Computed values

Task: estimate the LAK result for ZrTiNi₈As₄ [Cmmm] (remark: doubtful: it includes the strain energy of another functional's geometry).
Answer: energy of mixing from ZrNi4As2 and TiNi4As2 in the P42/mnm structure -1.839 meV/atom

Q: What does r2SCAN meta-GGA give for a slab model of the (001) surface of Li₄NH (about 10 Å thick)?
A: The calculated band gap is 1.20 eV.

Q: What does bond-order (force field) give for ZnCdTe2 [P-4m2]?
A: The volume is 30.6 Å³/atom.

Task: estimate the HSE06 hybrid DFT result for the (010) surface of SnGeSb₂Te₅ [Cm] (6.2 Å film).
Answer: calculated band gap 1.06 eV

Task: estimate the DFT (PBE) result for the (001) surface of rock-salt NbC [Fm-3m] (9.0 Å film).
Answer: mean distance to the nearest neighbour 2.140 Å, distance between the film's outermost nuclei 6.780 Å and shortest distance between two atoms 2.047 Å

Q: What does HSE06@PBE give for the (001) surface of SnS₂ [Fd-3m] (10.5 Å film)?
A: The electron affinity is 4.90 eV.
Measurements on SnS2 (2H polytype, hexagonal layered, P-3m1) find an electron affinity of 4.16 eV (single crystal, (001) face, 300 K, IPES and XPS secondary electron cut-off).

Q: What does DFT (PBE) give for the (010) surface of C54 TiGe₂ (10.8 Å film)?
A: The work function is 4.54 eV.

Task: estimate the DFT (PBEsol) result for VMnSi₄ [C2/m].
Answer: lattice constant a 8.123 Å, lattice constant b 3.066 Å, lattice constant c 6.156 Å, density 5.108 g/cm³, mean distance to the nearest neighbour 2.473 Å and β of the conventional cell 112.3 °